Q: What does SevenNet-l3i5 (machine-learned potential) give for SrSnP2O8 in P-3?
A: The volume is 13.4 Å³/atom.
Experiment gives SrSnP2O8 (C2/c) a volume of 13.23 Å³/atom (293 K, diffraction).